Calculated properties

ZrSc₃As₂ (P4̄m2), on the lattice of Sc3ZrSb2; DFT-PBEsol; density of states within about 0.2 eV of the Fermi level 0.880 states/eV per atom; Drude plasma energy (mean over directions) 2.699 eV; Drude plasma energy (in the basal plane) 3.105 eV; Drude plasma energy (along c) 1.606 eV; resistivity times mean free path, ρλ (mean over directions) 19.68 10⁻¹⁶ Ω m²; resistivity times mean free path, ρλ (in the basal plane) 15.20 10⁻¹⁶ Ω m²
rock-salt zirconium nitride, +1.5% biaxial strain in the (111) plane; DFT-r2SCAN; density of states within about 0.2 eV of the Fermi level 0.326 states/eV per atom; mean Fermi velocity 10.19 10⁵ m/s; Drude plasma energy (mean over directions) 8.712 eV; Drude plasma energy (in the basal plane) 8.700 eV; Drude plasma energy (along c) 8.737 eV; resistivity times mean free path, ρλ (mean over directions) 6.843 10⁻¹⁶ Ω m² [experiment: ZrN (Fm-3m): plasma energy 7.35 eV (film, 295 K, Drude-Lorentz fit to published optical spectra), plasma energy 8.07 eV (at room temperature, by spectroscopic ellipsometry, on an epitaxial film), plasma energy 7.66 eV (film, 295 K, Drude-Lorentz fit to published optical spectra)]
Mo4ZnC2P (P-6m2); DFT-HSE06; density of states within about 0.2 eV of the Fermi level 0.340 states/eV per atom
Ni₄RhTa (F4̄3m), +1.5% biaxial strain in the (001) plane; BLYP; density of states within about 0.2 eV of the Fermi level 1.250 states/eV per atom; energy relative to the unstrained cell 5.550 meV/atom; mean in-plane stress, positive in tension 4.500 GPa
Ni₃CoFe₂ (P2/m); DFT-HSE06 (remark: doubtful: the cell isn't fully relaxed); density of states within about 0.2 eV of the Fermi level 0.347 states/eV per atom; spin polarisation near the Fermi level -41.82 %; largest spin moment on one atom 3.360 μB
Ni₂Ge (dinickel germanide) (P6̄2m); DFT-r2SCAN; density of states within about 0.2 eV of the Fermi level 0.310 states/eV per atom
NbV₄Ge₄ (I4/m); rMGGAC; density of states within about 0.2 eV of the Fermi level 0.751 states/eV per atom
SnCd₄Se₅ (I4/mmm), -2% uniaxial strain along [110]; DFT (LDA); density of states within about 0.2 eV of the Fermi level 0.188 states/eV per atom; energy relative to the unstrained cell 2.938 meV/atom; uniaxial stress, positive in tension -2.292 GPa
Au₂TaMg (I4/mmm), on the lattice of MgTaIr2; vdW-DF-cx; density of states within about 0.2 eV of the Fermi level 0.518 states/eV per atom; mean Fermi velocity 5.182 10⁵ m/s
NbRuAl (Cmcm); vdW-DF2; density of states within about 0.2 eV of the Fermi level 0.509 states/eV per atom
CoPd₇ (Fm3̄m); optB86b-vdW+SOC; density of states within about 0.2 eV of the Fermi level 1.751 states/eV per atom; largest spin moment on one atom 2.131 μB; largest orbital moment on one atom, in size 0.153 μB
Ti4Si3Pt (Cmmm), on the lattice of Ti4Si3Ge; r2SCAN+SOC; density of states within about 0.2 eV of the Fermi level 0.866 states/eV per atom